First-principles data

vacancy-ordered double perovskite PtCs2I6, -2.4% biaxial strain parallel to (001) / r²SCAN / ρ 5.386 g/cm³ / avg. NN distance rNN 2.987 Å / shortest Cs–neighbor distance in the first coordination shell 4.000 Å / maximum first-shell bond length around cesium 4.089 Å / εzz (z normal to the (001) plane) 2.220 %
cubic perovskite PbRbI3 / r²SCAN / theoretical electronic band gap 1.7 eV
AlYO3 (Cm) / PBE / frequency of the lowest Γ-point optical mode (negative values denote imaginary frequencies) -112.5 1/cm / average high-frequency dielectric constant 3.797 / n∞ (orientational average) 1.949 [observed: AlYO3 (Pnma): refractive index = 1.95; AlYO3 (orthorhombic distorted perovskite (Pbnm), Pnma): electronic permittivity = 3.677 (single crystal, along a, 300 K, spectroscopic ellipsometry)]
ZnCdO2 (P4/mmm), pressure: 1 GPa / r2SCAN+rVV10 / ρ 7.348 g/cm³ / avg. NN distance rNN 2.099 Å / avg. NN distance at the Zn site (4 neighbors) 1.968 Å
KNiTiO4 (Pnma) / PBE+U / E_f -2.3 eV per atom
ZrN (P63/mmc), ε_[1-100] = -3%, uniaxial / PBE / mean strain normal to the load axis 0.701 %
FeTlO3 (R-3c) / r²SCAN / net magnetization 1.0 μB per atom
HfAl2CaO6 (R32) / PBE / E_f -3.0 eV per atom
3C-GeC, -2% biaxial strain parallel to (001) / GW (G₀W₀@PBE) / theoretical minimum direct band gap 4.373 eV
Al4TeSeS2 (P3m1) / PBE+D3(BJ) / frequency of the lowest Γ-point optical mode (negative values denote imaginary frequencies) 25.17 1/cm
Bi3Sn2Ag3Au7 (P3m1), pressure: 6 GPa / PBEsol / average DOS within approximately ±0.4 eV of the Fermi level 0.341 states/eV per atom
15R-ZnS (R3m) / PBEsol / a-axis lattice constant 3.787 Å / lattice parameter c 46.48 Å / ρ 4.205 g/cm³ / avg. NN distance rNN 2.320 Å / shortest S–neighbor distance in the first coordination shell 2.319 Å / maximum first-shell bond length around sulfur 2.325 Å [observed: a = 3.82, c = 46.8 Å (15R, hexagonal axes); ZnS (phase not stated): density = 4 g/cm³ (powder, typical pigment grade)]
3C-SiC / HSE06@PBE / theoretical electronic band gap 2.3 eV [observed: band gap = 2.2 eV (3C, bulk)]
MoWO6 (Pmm2), under uniaxial strain of +3% in the [100] direction, other dimensions fixed / PBE / avg. NN distance rNN 1.828 Å / shortest W–neighbor distance in the first coordination shell 1.747 Å / maximum first-shell bond length around tungsten 1.956 Å
Zn2Cd2MgS5 (R3m) / PBE+D3(BJ) / directionally averaged hole effective mass (harmonic mean) 0.496 m0
PtPd5Ge2Si (Pm) / RPBE (remark: doubtful: it includes the strain energy of another functional's geometry) / E_f -0.5 eV per atom
trigonal Te (P3121), +0.8% biaxial strain in the (0001) plane / PBE+D3 (remark: without LO-TO splitting) / maximum zone-center phonon frequency (no LO-TO splitting) 127 1/cm [observed: unstrained Te (trigonal, P3121): highest zone-centre phonon = 140 cm⁻¹ (300 K, Raman scattering)]
WTiHfN3 (P3m1) / WC / E_f -1.5 eV per atom
D022 Al3Nb / PBEsol / V/N 16 Å³ per atom
Mn3NiLi2O8 (R-3m), -1% biaxial strain parallel to (0001) / PBE (remark: not the ground state) / V/N 10 Å³ per atom
TiSnSr2O6 (I4/m), -0.5% biaxial strain parallel to (100) / PBEsol (remark: without LO-TO splitting) / maximum zone-center phonon frequency (no LO-TO splitting) 793 1/cm
TiVCN (R3m), under uniaxial strain of +2.4% in the [0001] direction, other dimensions fixed / WC / average DOS within approximately ±0.2 eV of the Fermi level 0.433 states/eV per atom / Fermi-surface average of vF 4.079 10⁵ m/s
Cd2CaSb2 (P-3m1) / PBEsol / frequency of the lowest Γ-point optical mode (negative values denote imaginary frequencies) 52.82 1/cm
TiHfSr2O6 (P4/mmm), +1.5% biaxial strain parallel to (001) / MACE-MPA-0 (machine-learned potential) / strain energy 6.404 meV/atom / average in-plane stress (tensile positive) 5.010 GPa